compound & space group & case & theory & remark & result & experimental value \\
\hline
WMoO6 & P4/mmm & at 15 GPa & DFT (PBEsol) & - & average volume per atom 13 Å3/atom & - \\
CoAl2O4 & Fd-3m & -3.6% uniaxial strain along [110] & rigid-ion Morse (force field) & - & average volume per atom 9 Å3/atom & - \\
Cu3TeS3Cl & R3m & -0.5% biaxial strain in the (11-20) plane & DFT (PBE) & doubtful & hole conductivity effective mass (directional harmonic mean) 0.921 mₑ & - \\
hexagonal CdPbSi & P6$_{3}$/mmc, hexagonal & - & DFT (r2SCAN) & - & average volume per atom 24 Å3/atom & - \\
trigonal Co$_{2}$NiSi$_{6}$ & P$\bar{3}$m1, trigonal & - & DFT (r2SCAN) & doubtful: it includes the strain energy of another functional's geometry & heat of formation -0.4 eV per atom & - \\
hexagonal Mn$_{3}$SiW$_{2}$ & P6$_{3}$/mmc, hexagonal & - & DFT (PBE) & - & average volume per atom 13 Å3/atom & - \\
tetragonal Al$_{2}$AsP & P$\bar{4}$m2, tetragonal & - & PET-OMAD-S (machine-learned potential) & - & lowest optical-branch frequency at the BZ center (negative for an imaginary mode) 108.6 1/cm & - \\
CdAl2Se2Te2 & C2 & C2 order with 67% unlike pairs & HSE06@PBE & - & calculated electronic band gap 2.3 eV & - \\
S$_{6}$TiZr$_{2}$ & - & two-dimensional crystal, ΔL/L$_{0}$ = +2.4% along the in-plane direction orthogonal to a shortest lattice vector, other dimensions clamped & DFT (PBE) & - & calculated electronic band gap 0.7 eV & - \\
simple cubic arsenic & - & - & DFT (PBE) & - & DOS near E$_{F}$ (about ±0.2 eV) 0.419 states/eV per atom; ⟨v$_{F}$⟩ 16.30 10⁵ m/s & - \\
orthorhombic O$_{4}$TiV & Cmmm, orthorhombic & uniaxial strain ∥ [001]: -1% & DFT (PBE) & - & a-axis length 6.538 Å; unit-cell parameter b 6.597 Å; lattice parameter c 2.874 Å; mass density 4.363 g/cm^3; mean nearest-neighbour distance 1.928 Å; shortest O–X distance (X in the first shell) 1.919 Å & - \\
monoclinic AlGaN$_{2}$ & C2/m, monoclinic & - & HSEsol & - & calculated electronic band gap 3.1 eV & - \\
SSeW & - & two-dimensional crystal, isotropic in-plane strain of -0.75% & MS2 & - & strain energy per atom 1.929 meV/atom; average in-plane stress (tensile positive) -1.322 N/m & - \\
magnesite (magnesium carbonate) & - & - & DFT (LDA) & - & electron effective mass 1.15 mₑ & - \\
orthorhombic In$_{2}$N$_{4}$ScY & Pmmm, orthorhombic & Pmm2 configuration, 62% heteroatomic pairs & DFT (LDA) & doubtful: it includes the strain energy of another functional's geometry & E − E(Pmm2 order, 46% unlike pairs) 30.84 meV/atom & - \\
TiReS2Se2 & #187 & -1.5% (0001) biaxial strain & LAK & - & calculated electronic band gap 0.0 eV & - \\
cubic Sb$_{4}$Si$_{3}$ & Fd$\bar{3}$m, cubic & - & DFT (PBEsol) & - & average volume per atom 26 Å3/atom & - \\
Mn2RuPtAs2 & Pmn21 & - & MACE-MPA-0 (machine-learned potential) & - & K$_{0}$ 129 GPa & - \\
B2 CoFe & Pm$\bar{3}$m, cubic & - & DFT (PBEsol) & - & DOS near E$_{F}$ (about ±0.2 eV) 0.728 states/eV per atom; ⟨v$_{F}$⟩ 3.420 10⁵ m/s; DOS spin polarization near E$_{F}$ -60.74 %; maximum site-projected spin moment 2.721 Bohr magnetons & ordered moment = 2.9 μB (for Fe, ordered alloy, neutron diffraction and magnetometer) \\
MoFeB2 & Pmc21 & -1% biaxial strain in the (100) plane & SevenNet-l3i5 (machine-learned potential) & - & average volume per atom 9 Å3/atom & - \\
Bi$_{2}$MnTe$_{4}$ & - & two-dimensional crystal, isotropic in-plane strain of +1.6% & PBE+U & - & electron affinity 4.1 eV & - \\
trigonal AlGa$_{2}$N$_{3}$ & P3m1, trigonal & uniaxial strain ∥ [0001]: +0.8% & PBE0@PBE & - & calculated electronic band gap 4.2 eV & AlGa2N3 (alloy, P63mc): band gap = 4.09 eV (film, photoluminescence peak) \\
tetragonal lead titanate & - & - & DFT (PBEsol) & doubtful & electron effective mass 0.81 mₑ & - \\
zinc-blende magnesium selenide & F$\bar{4}$3m, cubic & - & HSE06@PBE & - & calculated electronic band gap 3.6 eV & band gap = 4.05 eV (zinc blende, 300 K) \\